{"formula": "Ga2Ru3Mn", "sg": "#164", "xc": "SevenNet-0 (machine-learned potential)", "remark": "without LO-TO splitting", "highest Γ-point phonon frequency [cm-1]": 207}
{"formula": "Zn3Mg3Te5Se", "sg": "#8", "xc": "r²SCAN+rVV10", "remark": "without LO-TO splitting", "highest Γ-point phonon frequency [cm-1]": 283}
{"formula": "TaNaN2", "sg": "#122", "xc": "PET-MAD-S 1.6+D3(BJ) (machine-learned potential)", "remark": "without LO-TO splitting", "highest Γ-point phonon frequency [cm-1]": 874}
{"formula": "BaB2HfO6", "sg": "#148", "xc": "PET-MAD-S 1.6 (machine-learned potential)", "remark": "without LO-TO splitting", "highest Γ-point phonon frequency [cm-1]": 1220}
{"formula": "rutile vanadium dioxide", "sg": "#136", "xc": "hybrid DFT (HSE06)", "remark": "without LO-TO splitting", "highest Γ-point phonon frequency [cm-1]": 817, "experiment": "VO2 (low-temperature phase, P21/c): highest zone-centre phonon 710 cm⁻¹ (infrared-active, E perpendicular to a_m, infrared spectroscopy)"}
{"formula": "spinel Ti2MgO4", "case": "under uniaxial strain of +2% in the [001] direction, other dimensions fixed", "xc": "PET-MAD-S 1.6 (machine-learned potential)", "remark": "without LO-TO splitting", "highest Γ-point phonon frequency [cm-1]": 599}
{"formula": "aluminium tantalate", "sg": "#216", "xc": "r²SCAN+D3(BJ)-ATM", "remark": "without LO-TO splitting", "highest Γ-point phonon frequency [cm-1]": 1071}
{"formula": "NiPtZr2Ge2", "sg": "#160", "xc": "DFT-PBEsol", "remark": "without LO-TO splitting", "highest Γ-point phonon frequency [cm-1]": 246}
{"formula": "Ta2AlCo5", "sg": "C222", "xc": "MACE-MPA-0 (machine-learned potential)", "remark": "without LO-TO splitting", "highest Γ-point phonon frequency [cm-1]": 323}
{"formula": "AlNaSe2", "sg": "#122", "xc": "DFT (r2SCAN)", "remark": "without LO-TO splitting", "highest Γ-point phonon frequency [cm-1]": 381}
{"formula": "InSrBa2", "sg": "#99", "xc": "DFT-PBEsol", "remark": "without LO-TO splitting", "highest Γ-point phonon frequency [cm-1]": 101}
{"formula": "InScRb2Br6", "sg": "#148", "xc": "PET-MAD-S 1.6 (machine-learned potential)", "remark": "without LO-TO splitting", "highest Γ-point phonon frequency [cm-1]": 223}
{"formula": "Cu2SnTe3", "sg": "Imm2", "case": "+1.6% biaxial strain in the (001) plane", "xc": "DFT-PBEsol", "remark": "without LO-TO splitting", "highest Γ-point phonon frequency [cm-1]": 180}
{"formula": "orthorhombic potassium niobium oxide", "case": "+2.4% biaxial strain parallel to (001)", "xc": "DFT-PBEsol", "remark": "without LO-TO splitting", "highest Γ-point phonon frequency [cm-1]": 550, "experiment": "unstrained KNbO3 (orthorhombic perovskite, Amm2): highest zone-centre phonon 602 cm⁻¹ (ceramic, 300 K, Raman scattering)"}
{"formula": "NiPtCoMn", "sg": "#47", "case": "+1.5% biaxial strain parallel to (001)", "xc": "MACE-MPA-0 (machine-learned potential)", "remark": "without LO-TO splitting", "highest Γ-point phonon frequency [cm-1]": 245}
{"formula": "GaAlAs2Sb4", "sg": "Cm", "xc": "DFT-PBEsol", "remark": "without LO-TO splitting", "highest Γ-point phonon frequency [cm-1]": 247}